| Crystal | Symmetry | experiment | Method | Cell volume per atom [A^3/atom] |
|---|---|---|---|---|
| Ga2IrLi | Fm-3m | volume 13.53 Å³/atom (diffraction) | LDA | 13.3 |